Measurements on Li2AgSn (F-43m) find a = 6.552 Å (diffraction). When Li2AgSn (space group F-43m) is calculated with PBEsol, the density is 5.866 g/cm³, the mean distance to the nearest neighbour is 2.806 Å, the lattice constant a is 6.481 Å and the mean distance from the Ag site to its 8 nearest neighbours is 2.806 Å.
When MgZn₃Te₄ (space group P4̄3m) is calculated with PBEsol, the density is 5.184 g/cm³, the mean distance to the nearest neighbour is 2.656 Å, the lattice constant a is 6.163 Å, the mean distance from Zn to its 4 nearest neighbours is 2.643 Å and the mean distance from Mg to its 4 nearest neighbours is 2.750 Å.
When La₆AlInN₂ (space group Fm3̄m) is calculated with PBEsol, the density is 6.484 g/cm³, the mean distance to the nearest neighbour is 2.732 Å, the lattice constant a is 10.09 Å, the mean distance from In to its 12 nearest neighbours is 3.568 Å and the mean distance from Al to its 12 nearest neighbours is 3.568 Å.
We ran PBEsol on CdPb3F8 (space group Pm-3m) and found that its density is 7.687 g/cm³, its mean distance to the nearest neighbour is 2.425 Å, its lattice constant a is 5.763 Å, its mean distance from Pb to its 8 nearest neighbours is 2.533 Å and its mean distance from Cd to its 8 nearest neighbours is 2.389 Å.
In experiments on ZnSe (F-43m), the density is 5.26 g/cm³ (theoretical density) and a = 5.66 Å (cF8). We ran PBEsol on zinc-blende ZnSe (space group F-43m) and found that its density is 5.348 g/cm³, its mean distance to the nearest neighbour is 2.442 Å, its lattice constant a is 5.639 Å and its mean distance from the Zn site to its 4 nearest neighbours is 2.442 Å.
As measured, unstrained CdTe (cubic, F-43m) has a density of 5.857 g/cm³ (298 K, X-ray cell volume). When zincblende CdTe (space group F4̄3m) (biaxial ε_∥ = -2%, (001) plane) is calculated with PBEsol, the density is 5.908 g/cm³, the mean distance to the nearest neighbour is 2.799 Å, the shortest distance from Te to its first shell of neighbours is 2.799 Å, the longest distance from Te to its first shell of neighbours is 2.799 Å and the strain normal to the (001) plane is 2.667 %.
When MgNiBi (F-43m) is measured, a = 6.166 Å (cubic fluorite-like). When half-Heusler MgNiBi is calculated with PBEsol, the density is 8.219 g/cm³, the mean distance to the nearest neighbour is 2.676 Å, the lattice constant a is 6.179 Å and the mean distance from the Bi site to its 4 nearest neighbours is 2.676 Å.
We ran PBEsol on NaLi₃S₂ (space group Pn3̄m) and found that its density is 1.710 g/cm³, its mean distance to the nearest neighbour is 2.572 Å, its lattice constant a is 5.941 Å, its mean distance from Li to its 4 nearest neighbours is 2.572 Å and its mean distance from Na to its 4 nearest neighbours is 2.572 Å.
When IrRhAl₂ (space group P4/mmm) (1/1 SL) is calculated with PBEsol, the density is 10.95 g/cm³, the mean distance to the nearest neighbour is 2.576 Å, the lattice constant a is 2.980 Å, the lattice constant c is 5.965 Å, the mean distance from Ir to its 8 nearest neighbours is 2.592 Å and the mean distance from Rh to its 8 nearest neighbours is 2.571 Å.
Experimentally, LuPtSb (F-43m) has a = 6.457 Å (half-Heusler C1b). We ran PBEsol on half-Heusler LuPtSb and found that its density is 12.15 g/cm³, its mean distance to the nearest neighbour is 2.795 Å, its lattice constant a is 6.454 Å and its mean distance from the Lu site to its 4 nearest neighbours is 2.795 Å.
Experiment gives TiNiSn (F-43m) a density of 7.14 g/cm³ (AgAsMg type, powder, X-ray density) and a = 5.93 Å (half-Heusler, powder). When half-Heusler TiNiSn is calculated with PBEsol, the density is 7.398 g/cm³, the mean distance to the nearest neighbour is 2.542 Å, the lattice constant a is 5.870 Å and the mean distance from the Sn site to its 4 nearest neighbours is 2.542 Å.
Experiment gives ZnGa2Te4 (I-4) a density of 5.67 g/cm³ (defect chalcopyrite, structure assignment uncertain) and a = 5.937, c = 11.87 Å (defect chalcopyrite, 298 K, structure assignment uncertain). When defect chalcopyrite ZnGa₂Te₄ is calculated with PBEsol, the density is 5.734 g/cm³, the mean distance to the nearest neighbour is 2.635 Å, the lattice constant a is 5.930 Å, the lattice constant c is 11.78 Å and the mean distance from the Zn site to its 4 nearest neighbours is 2.641 Å.
Experiment gives NaH (Fm-3m) a density of 1.38 g/cm³ (rock salt, direct determination) and a = 4.89 Å (rock salt). When B1 NaH is calculated with PBEsol, the density is 1.449 g/cm³, the mean distance to the nearest neighbour is 2.396 Å, the lattice constant a is 4.792 Å and the mean distance from the H site to its 6 nearest neighbours is 2.396 Å.
In experiments on TiAg (P4/nmm), a = 4.11 Å (tP4). When B11 TiAg (space group P4/nmm) is calculated with PBEsol, the density is 7.800 g/cm³, the mean distance to the nearest neighbour is 2.819 Å, the lattice constant a is 2.872 Å, the lattice constant c is 8.039 Å and the mean distance from the Ag site to its 12 nearest neighbours is 2.881 Å.
When Na₂Li (space group I4/mcm) is calculated with PBEsol, the density is 0.923 g/cm³, the mean distance to the nearest neighbour is 3.258 Å, the lattice constant a is 7.798 Å, the lattice constant c is 6.262 Å and the mean distance from the Li site to its 10 nearest neighbours is 3.284 Å.
We ran PBEsol on TaNbC2 (space group P-4m2) and found that its density is 8.969 g/cm³, its mean distance to the nearest neighbour is 2.075 Å, its lattice constant a is 3.390 Å, its lattice constant c is 4.798 Å and its mean distance from the Nb site to its 4 nearest neighbours is 2.080 Å.
In experiments on unstrained MgS (Fm-3m), the density is 2.68 g/cm³ (pycnometry). When niningerite (MgS) (+3% uniaxial deformation along [110]) is calculated with PBEsol, the density is 2.648 g/cm³, the mean distance to the nearest neighbour is 2.573 Å, the shortest distance from S to its first shell of neighbours is 2.573 Å, the longest distance from S to its first shell of neighbours is 2.621 Å and the mean transverse strain is -0.631 %.
We ran PBEsol on InAl₂N₂As (space group I4̄m2) and found that its density is 4.815 g/cm³, its mean distance to the nearest neighbour is 2.076 Å, its lattice constant a is 3.493 Å, its lattice constant c is 15.36 Å and its mean distance from the N site to its 4 nearest neighbours is 2.076 Å.
When V3Si (Pm-3n) is measured, the density is 5.74 g/cm³ (specific gravity) and a = 4.712 Å. When A15 V3Si (space group Pm-3n) is calculated with PBEsol, the density is 5.971 g/cm³, the mean distance to the nearest neighbour is 2.394 Å, the lattice constant a is 4.651 Å and the mean distance from the V site to its 14 nearest neighbours is 2.703 Å.
When TiNb2CN2 (space group P-6m2) is calculated with PBEsol, the density is 7.211 g/cm³, the mean distance to the nearest neighbour is 2.187 Å, the lattice constant a is 2.950 Å, the lattice constant c is 8.364 Å and the mean distance from the Ti site to its 6 nearest neighbours is 2.158 Å.
Measurements on Ba (Im-3m) find a density of 3.59 g/cm³. When fcc Ba is calculated with PBEsol, the density is 3.895 g/cm³, the mean distance to the nearest neighbour is 4.358 Å, the lattice constant a is 6.164 Å and the shortest distance from Ba to another atom is 4.358 Å.
When GaP (F-43m) is measured, the density is 4.13 g/cm³ (zincblende, 300 K) and a = 5.451 Å (cubic, 300 K). We ran PBEsol on zincblende GaP and found that its density is 4.165 g/cm³, its mean distance to the nearest neighbour is 2.354 Å, its lattice constant a is 5.435 Å and its mean distance from the Ga site to its 4 nearest neighbours is 2.354 Å.
In the lab, SrTe (Fm-3m) shows a density of 4.83 g/cm³ (rock-salt) and a = 6.66 Å (cF8). When B1 SrTe is calculated with PBEsol, the density is 4.957 g/cm³, the mean distance to the nearest neighbour is 3.304 Å, the lattice constant a is 6.607 Å and the mean distance from the Sr site to its 6 nearest neighbours is 3.304 Å.
As measured, unstrained AuAl2 (C1, Fm-3m) has a density of 7.5 g/cm³. When purple plague (AuAl₂) (space group Fm3̄m) (biaxial ε_∥ = -0.8%, (110) plane) is calculated with PBEsol, the density is 7.762 g/cm³, the mean distance to the nearest neighbour is 2.589 Å, the shortest distance from Au to its first shell of neighbours is 2.589 Å, the longest distance from Au to its first shell of neighbours is 2.598 Å and the strain normal to the (110) plane is 0.871 %.